Computed values

* LaLu2NbO7 [Cmcm]: DFT-PBEsol hole effective mass (harmonic mean over directions) 1.780 m_e
* Hf4MoN4 [I4/m]: DFT-PBEsol lowest zone-center optical phonon frequency (negative if imaginary) 123.4 cm^-1
* CrAu2Ni [I-4m2, No. 119], -3.6% [110] uniaxial strain, lateral dimensions fixed: MACE-MPA-0 (machine-learned potential) strain energy 16.11 meV per atom, uniaxial stress (+ tensile, − compressive) -9.994 GPa
* Pd3InSn2 [P6_3/mmc, No. 194]: revTPSS DOS within ~0.4 eV of EF 0.513 states/eV per atom
* Ti2PtAl3 [R-3m, No. 166]: MACE-MPA-0 (machine-learned potential) bulk modulus B0 154 GPa
* CsSc5S8 [C2/m, No. 12]: DFT-PBEsol formation enthalpy -1.96 eV/atom
* TiV3Te8 [R-3m, No. 166], ↑↑ spin arrangement: DFT (LDA) (remark: doubtful) average volume per atom 23.9 Å³/atom
* BeHg3SeTe3 [Amm2, No. 38]: DFT-PBEsol density ρ 7.485 g/cc, average nearest-neighbor distance 2.559 Å, cell length a 4.365 Å, lattice parameter b 8.755 Å, c-axis length 12.45 Å, avg. NN distance at the Hg site (4 neighbors) 2.752 Å
* L12 Ni3Sn [Pm-3m, No. 221], +0.5% isotropic strain within the (001) plane: DFT-r2SCAN average volume per atom 12.6 Å³/atom [experiment: unstrained Ni3Sn (Pm-3m): volume = 13.03 Å³/atom (diffraction)]
* BeSiP2 [Amm2, No. 38]: DFT-r2SCAN modulus of rigidity (Hill average) 72.87 GPa, Hill-averaged Young's modulus 174.3 GPa, ν (Hill average) 0.196, polycrystalline longitudinal sound velocity 8.850 km/s, speed of sound (shear waves, polycrystal) 5.441 km/s
* Ta4AuC2As [P-6m2, No. 187], -1.6% isotropic strain within the (0001) plane: TM average volume per atom 14.1 Å³/atom
* Pb7Se3Te4 [R-3m, No. 166]: DFT-HSE06 calculated E_gap 1.03 eV
* SrO2 [I4/mmm, No. 139], pressurized to 9 GPa: MVS electron effective mass m* 0.56 m_e
* Hg2Be3Se3Te2 [Cm, No. 8], [010] axis strained uniaxially by -1%: evGW0@r2SCAN calculated E_gap 1.42 eV
* gupeiite (Fe3Si), [111] axis strained uniaxially by -4.5%: DFT (LDA) DOS within ~0.2 eV of EF 1.083 states/eV per atom, mean Fermi speed 1.580 10⁵ m/s, spin polarization near the Fermi level 47.24 %, maximum site-projected spin moment 2.274 Bohr magnetons [experiment: unstrained Fe3Si (D0_3 (AlFe3 type), Fm-3m): ordered moment = 2.2 μB (for Fe, 0 K, C site)]
* Hf3Rh5 [Pbam, No. 55]: r2SCAN+rVV10 (remark: doubtful: it includes the strain energy of another functional's geometry) formation enthalpy -0.96 eV/atom
* MgBe3S3Se [Pmm2, No. 25]: DFT-r2SCAN density ρ 2.764 g/cc, average nearest-neighbor distance 2.189 Å, cell length a 3.604 Å, lattice parameter b 3.605 Å, c-axis length 10.47 Å, avg. NN distance at the Mg site (4 neighbors) 2.402 Å
* double perovskite Ba2MnMoO6 [Fm-3m]: PET-OMat-S (machine-learned potential) modulus of rigidity (Hill average) 60.34 GPa, Hill-averaged Young's modulus 154.5 GPa, elastic stiffness constant C11 178.5 GPa, elastic stiffness constant C12 86.13 GPa, elastic stiffness constant C44 72.17 GPa, ν (Hill average) 0.280
* VCo2Pb [I4/mmm], on the lattice of VCo2Ge: DFT-r2SCAN (remark: doubtful) bulk modulus B0 377 GPa
* TiMn2Se6 [P-3m1], at 3 GPa: r2SCAN+rVV10 volume change -6.985 %
* BaGa2Se4 [Cccm, No. 66], +1.5% isotropic strain within the (010) plane: DFT-r2SCAN average volume per atom 30.0 Å³/atom
* Pd2CuIn [Fm-3m, No. 225]: TPSS DOS within ~0.2 eV of EF 0.407 states/eV per atom, mean Fermi speed 8.036 10⁵ m/s
* In4Al2P5As [P3m1, No. 156], +1.6% isotropic strain within the (0001) plane: DFT-PBEsol average volume per atom 24.6 Å³/atom
* Hg6S4SeTe [P3m1], -3% uniaxial strain along [11-20]: DFT (LDA) calculated E_gap 0.00 eV